formula  symmetry  system  theory  remark  result  measured
rutile molybdenum(IV) oxide  P4₂/mnm  -  PBE  -  total magnetic moment per atom 0.67 μB/atom  -
nickel dibromide  R3̄m  -  LDA  -  atomic volume 21.5 Å^3/atom  volume = 24.21 Å³/atom (diffraction)
ReScSr₂O₆  Fm3̄m  under biaxial strain of +2.25% in the (001) plane  PW91  doubtful  near-EF spin polarization 36.00 %; largest single-site spin moment (m_max) 0.565 Bohr magnetons  -
SnGeO₄  Pmn2₁  +4.5% axial strain in the [100] direction  r²SCANh  -  calculated Eg 2.27 eV  -